Simulation summary

Task: estimate the HSEsol result for orthorhombic strontium monosilicide in Pnma.
Answer: density of electronic states g(E) within roughly 0.2 eV on either side of the Fermi level 0.233 states/eV per atom

Q: What does r2SCAN give for monoclinic NaLa<sub>2</sub>TaO<sub>6</sub> in P2<sub>1</sub>/c ([100] axis strained by +3%, remaining dimensions unchanged) (remark: without LO-TO splitting)?
A: The top zone-centre optical mode is 724 cm-1.

Q: What does r2SCAN give for monoclinic ordered SnPbS<sub>1.5</sub>Se<sub>0.5</sub> in Cm?
A: The volume per atom is 27 Å3/atom.

Task: estimate the PBEsol result for La2Mn2O3S2 in I4/mmm.
Answer: lowest optical phonon frequency at Γ (imaginary shown as negative) 16.34 cm-1

Task: estimate the PET-OMat-S (machine-learned potential) result for orthorhombic lanthanum ferrite in Imma (remark: without LO-TO splitting).
Answer: top zone-centre optical mode 661 cm-1
Experimentally, LaFeO3 (Pnma) has a highest zone-centre phonon of 642 cm⁻¹ (at 80 K, by Raman scattering, on a powder).

Q: What does PBEsol give for monoclinic RaCaBr<sub>4</sub> in C2/m?
A: The volume per atom is 34 Å3/atom.

Task: estimate the PBEsol+DMFT result for tetragonal NbPd<sub>2</sub>Zn<sub>3</sub> in P4mm.
Answer: largest screened d-shell local moment in the paramagnetic phase 0.147 μB, instantaneous d-shell moment (maximum over sites) 1.782 μB and mass enhancement m*/m 1.082

Q: What does SOGGA give for tetragonal gadolinium niobate in I4<sub>1</sub>/amd?
A: The ΔH<sub>f</sub> is -3.1 eV per atom.